Simulation summary

We ran GGA-PBEsol on TiNbCN [P4/mmm] and found that its elastic tensor component C13 is 129.0 GPa, its elastic tensor component C33 is 699.7 GPa, its elastic tensor component C44 is 174.0 GPa, its ν (Hill average) is 0.222, its v_L (polycrystal) is 9.323 km s⁻¹ and its transverse sound velocity v_t of the polycrystalline aggregate is 5.575 km s⁻¹. As measured, TiNbCN (alloy, Fm-3m) has a Poisson's ratio of 0.22 (sound velocity).

When ScAuC [P63mc] is calculated with GGA-PBEsol, the elastic tensor component C13 is 96.05 GPa, the elastic tensor component C33 is 145.7 GPa, the elastic tensor component C44 is 77.08 GPa, the ν (Hill average) is 0.324, the v_L (polycrystal) is 4.564 km s⁻¹ and the transverse sound velocity v_t of the polycrystalline aggregate is 2.327 km s⁻¹.

We ran GGA-PBEsol on Al4AsSb3 [P-4m2] and found that its elastic tensor component C13 is 43.44 GPa, its elastic tensor component C33 is 84.38 GPa, its elastic tensor component C44 is 38.82 GPa, its ν (Hill average) is 0.274, its hardness (Vickers, empirical estimate) is 4.627 GPa and its v_L (polycrystal) is 4.889 km s⁻¹.

When TiTaIr2 [P4/mmm] is calculated with GGA-PBEsol, the elastic tensor component C13 is 217.0 GPa, the elastic tensor component C33 is 410.2 GPa, the elastic tensor component C44 is 118.1 GPa, the direction-averaged ω_p is 5.323 eV, the ω_p (basal plane) is 5.822 eV and the Drude plasma frequency for light polarized along c is 4.150 eV.

We ran GGA-PBE on Hf2CP [P-3m1] and found that its elastic tensor component C13 is 105.0 GPa, its elastic tensor component C33 is 333.4 GPa, its elastic tensor component C44 is 65.51 GPa, its ν (Hill average) is 0.296, its v_L (polycrystal) is 5.171 km s⁻¹ and its transverse sound velocity v_t of the polycrystalline aggregate is 2.781 km s⁻¹.

We ran DFT-LDA on Ti2CN [P4/mmm] (using the Zr2CN cell parameters) and found that its elastic tensor component C13 is 51.58 GPa, its elastic tensor component C33 is 148.5 GPa, its elastic tensor component C44 is 149.2 GPa, its ν (Hill average) is 0.091, its v_L (polycrystal) is 7.065 km s⁻¹ and its transverse sound velocity v_t of the polycrystalline aggregate is 4.738 km s⁻¹. Experimentally, unstrained Ti2CN (alloy, Fm-3m) has a Poisson's ratio of 0.17 (sound velocity).

When NbTa3 [P4/mmm] is calculated with GGA-PBEsol, the elastic tensor component C13 is 162.4 GPa, the elastic tensor component C33 is 284.4 GPa, the elastic tensor component C44 is 67.28 GPa, the direction-averaged ω_p is 8.785 eV, the ω_p (basal plane) is 8.736 eV and the Drude plasma frequency for light polarized along c is 8.882 eV.

When WGeSi [I4mm] is calculated with GGA-PBEsol, the elastic tensor component C13 is 101.1 GPa, the elastic tensor component C33 is 453.6 GPa, the elastic tensor component C44 is 177.1 GPa, the direction-averaged ω_p is 2.806 eV, the ω_p (basal plane) is 2.624 eV and the Drude plasma frequency for light polarized along c is 3.138 eV.